{"compound": "paraelectric BaAl2O4", "system": "point defect Zn_Al, sublattice concentration 1/12", "method": "hybrid DFT (HSE06)", "calculated widest gap near the Fermi level [eV]": 4.886, "calculated gap between filled and empty levels [eV]": 0.000, "net spin moment of the cell [μB]": 1, "largest spin moment on one atom [μB]": 0.187, "experiment": "undoped BaAl2O4 (P63): band gap = 5.8 eV (approximate)"}
{"compound": "copper bismuth oxide (CuBiO3)", "space_group": "#14", "system": "(001) facet, thickness t = 8.4 Å", "method": "HISS", "calculated smallest direct gap [eV]": 2.687}
{"compound": "strontium iron cobalt silicide (SrFeCoSi2)", "space_group": "#119", "method": "DFT (PBEsol)", "remark": "without LO-TO splitting", "top optical phonon [cm-1]": 421}
{"compound": "intermetallic Ta3WAl12", "space_group": "#71", "method": "DFT (r2SCAN)", "mean distance from W to its 12 nearest neighbours [Å]": 2.792}
{"compound": "vanadium tantalum niobium carbide (VTa2NbC4)", "space_group": "#160", "method": "AM05", "density of states within about 0.4 eV of the Fermi level [states/eV per atom]": 0.404}
{"compound": "YC2", "space_group": "C2/m", "system": "neutral C vacancy (next to 1 C), 24-atom cell", "method": "DFT-LDA", "density of states within about 0.4 eV of the Fermi level [states/eV per atom]": 0.192}
{"compound": "GaB4P5", "space_group": "#44", "system": "neutral point defect v_P (next to 2 B and 2 Ga), 30-atom cell, chemical potentials of the pure elements", "method": "r²SCAN+D3(BJ)", "defect formation energy [eV]": 2.12}
{"compound": "intermetallic HfLi2Au2Hg", "space_group": "#8", "method": "HISS", "calculated band gap [eV]": 0.00}
{"compound": "intermetallic TaV2Ga", "space_group": "#123", "method": "hybrid DFT (HSE06)", "energy of formation [eV/atom]": -0.18}
{"compound": "titanium selenide (Ti2Se3)", "space_group": "#167", "system": "(10-11) facet, thickness t = 5.2 Å", "method": "HSEsol", "ionization energy [eV]": 5.21}
{"compound": "lanthanum lutetium oxide (LaLuO3)", "space_group": "#148", "method": "DSH", "calculated band gap [eV]": 6.51, "experiment": "LaLuO3 (Pnma): optical gap = 5.6 eV (at an unstated temperature, on a single crystal)"}
{"compound": "Ta2WGe3Si3(001) surface", "space_group": "#5", "system": "thickness t = 19.8 Å", "method": "optB88-vdW", "work function [eV]": 4.49}
{"compound": "A15 Mo3Si", "space_group": "#223", "system": "vanadium on the Si site, sublattice concentration 1/8", "method": "MS-B86bl", "remark": "doubtful: it includes the strain energy of another functional's geometry", "substitution energy [eV]": 1.42}
{"compound": "TiSn2S2Se4", "space_group": "P-3m1", "system": "Sc substituting for Ti, 1 in 4", "method": "rMS-RPBEl", "remark": "doubtful: the moment doesn't fit the electron count, so bands are partly filled on this k-mesh", "net spin moment of the cell [μB]": 0.556, "largest spin moment on one atom [μB]": 0.049}
{"compound": "Ruddlesden-Popper Sr3Fe2O6(101) surface", "system": "thickness t = 3.7 Å", "method": "AM05", "remark": "not the ground state", "electron affinity [eV]": 3.03}
{"compound": "Hf3Si2", "space_group": "P4/mbm", "system": "(101) surface, 8.0 Å film", "method": "GAM", "work function [eV]": 3.67}
{"compound": "Zn3Ga5", "space_group": "R-3m", "system": "neutral Ga vacancy (next to 6 Ga), 32-atom cell", "method": "DFT (r2SCAN)", "density of states within about 0.4 eV of the Fermi level [states/eV per atom]": 0.328}
{"compound": "intermetallic RhPt2Al3(110) surface", "space_group": "#123", "system": "thickness t = 8.2 Å", "method": "v2-sregTM", "density of states within about 0.2 eV of the Fermi level [states/eV per atom]": 0.352}
{"compound": "V5Al2", "space_group": "C2/m", "system": "(001) surface, 6.6 Å film", "method": "DFT (r2SCAN)", "work function [eV]": 3.48}
{"compound": "TiNb2Mn3", "space_group": "P4/mmm", "system": "(110) surface, 4.2 Å film", "method": "AM05", "work function [eV]": 3.90}
{"compound": "intermetallic Ta5WSn2", "space_group": "#115", "method": "RPA@r²SCAN", "energy of mixing from W3Sn and Ta3Sn in the Pm-3n structure [meV/atom]": -42.96}
{"compound": "intermetallic Hf2TaRu", "space_group": "#123", "method": "mBEEF", "density of states within about 0.4 eV of the Fermi level [states/eV per atom]": 0.857}
{"compound": "Zr2N2O(110) surface", "space_group": "#12", "system": "thickness t = 11.7 Å", "method": "DFT (PBEsol)", "surface energy [J/m2]": 1.95}
{"compound": "Hf3Ti2Se9Te", "space_group": "#156", "method": "r²SCAN+SOC", "density of states within about 0.4 eV of the Fermi level [states/eV per atom]": 0.215}